At the DFT (LDA) level, KNaTeBrCl5 (space group P1) shows a calculated bandgap energy of 2.85 eV.
According to r2SCAN+D4, Li4CdN2 (space group R-3m) has a calculated bandgap energy of 0.93 eV.
According to mTASK, SrBi2O4 (space group R-3m) (+1.5% uniaxial strain along [11-20]) has a calculated bandgap energy of 3.67 eV.
At the DFT (LDA) level, ordered SrTa0.5Nb0.5F7 (space group Pm) (+1.5% biaxial strain in the (001) plane, other dimensions held) shows a calculated bandgap energy of 4.80 eV.
At the TPSS level, PdNiCuIn (space group I-4m2) shows a calculated bandgap energy of 0.00 eV.
According to DFT-HSE06, RbGaH4 (space group F-43m) (on the lattice of CsGaH4) has a calculated bandgap energy of 6.01 eV.
At the mBEEF level, Co2NiAl (space group P4/mmm) (-2% uniaxial strain along [110]) shows a calculated bandgap energy of 0.00 eV.
At the CAM-B3LYP level, Pb3Mg3Se5Te (space group P3m1) (on the lattice of Cd3Mg3Se5Te) shows a calculated bandgap energy of 3.62 eV.
According to mTASK, γ-InSe (space group R3m) has a calculated bandgap energy of 1.64 eV. Experimentally, it has a band gap of 1.32 eV (rhombohedral, indirect).
According to DFT-HSE06, ordered GaAs0.5Sb0.5 (space group P-4m2) (+1.5% biaxial strain in the (001) plane) has a calculated bandgap energy of 0.69 eV. When unstrained GaAs0.5Sb0.5 (alloy, F-43m) is measured, the band gap is 0.81 eV.
According to DFT-HSE06, Sc6In2GaS3 (space group C2/m) has a calculated bandgap energy of 0.00 eV.
At the DFT-HSE06 level, InAuSb2 (space group P3m1) (on the lattice of InGaSb2) shows a calculated bandgap energy of 0.00 eV.
At the DFT-r2SCAN level, Ca2Pt5AuAl4 (space group Cmmm) shows a calculated bandgap energy of 0.00 eV.
According to DSH+SOC, HfTiRuPtSb2 (space group Cc) (+1.6% uniaxial strain along [010]) has a calculated bandgap energy of 1.29 eV.
At the optPBE-vdW level, Pt2CuIn (space group Cmmm) shows a calculated bandgap energy of 0.00 eV.
According to PBEsol+DMFT, Mg2YCo2 (space group I4/mmm) has a calculated bandgap energy of 0.00 eV.
At the CAM-B3LYP level, MgNbOsGa (space group F-43m) shows a calculated bandgap energy of 3.31 eV.
At the HSE06+D3(BJ) level, TaNSe (space group R-3m) shows a calculated bandgap energy of 0.63 eV.
According to DFT-HSE06, zinc-blende BeS (+2% uniaxial strain along [110], other dimensions held) has a calculated bandgap energy of 4.09 eV. In the lab, unstrained BeS (F-43m) shows a band gap of 5.5 eV.
According to DFT-HSE06, ordered ZnS0.25Se0.75 (space group I-42m) has a calculated bandgap energy of 2.62 eV.
At the rVV10 level, MoWTe4 (space group P-3m1) (2 + 2 superlattice) shows a calculated bandgap energy of 0.71 eV.
At the mBJ level, ordered Sc0.5In0.5N (space group R-3m) (at 5 GPa) shows a calculated bandgap energy of 2.76 eV.
According to PBEsol+DMFT, Fe5Sn (space group P-3m1) has a calculated bandgap energy of 0.00 eV.
At the DFT-PBEsol level, RbYSe2 (space group R-3m) shows a calculated bandgap energy of 1.78 eV.
At the rev-vdW-DF2 level, Ba2CoGa (space group R3m) (+1% uniaxial strain along [11-20]) shows a calculated bandgap energy of 0.00 eV.
According to DFT-HSE06, SrMgZrPt2 (space group I-4m2) (on the lattice of SrMgTiPt2) has a calculated bandgap energy of 0.00 eV.
According to DFT-r2SCAN, Ba3InN3 (space group P6_3/m) has a calculated bandgap energy of 0.53 eV.
At the DFT-HSE06 level, SnMoS4 (space group Cm) (+1.5% biaxial strain in the (100) plane) shows a calculated bandgap energy of 0.00 eV.
According to DD-r2SCANH, wolframite-type MgWO4 (-0.8% biaxial strain in the (001) plane) has a calculated bandgap energy of 5.85 eV. In the lab, unstrained MgWO4 (P2/c) shows a band gap of 4.95 eV (77 K, excitation threshold of thermally stimulated luminescence).
According to DFT (LDA), Sc2YN3 (space group Cmcm) has a calculated bandgap energy of 0.00 eV.
According to WC, LiVPtZn (space group F-43m) (remark: doubtful: the gap is so narrow that the bands may be crossed or inverted) has a calculated bandgap energy of 0.06 eV.
At the evGW0@r2SCAN level, Ba2SrZnS4 (space group Cmmm) shows a calculated bandgap energy of 2.72 eV.